orthorhombic Cs2SO4 in Pnma by BEEF-vdW → unit-cell edge length a 8.560 angstrom, b 6.408 angstrom, c 11.283 angstrom; vs measured: a = 6.26 Å (oP28, on the paper's own axes)
cubic ZrB12 in Fm-3m by vdW-DF3-opt2 → unit-cell edge length a 7.384 angstrom; vs measured: a = 7.408 Å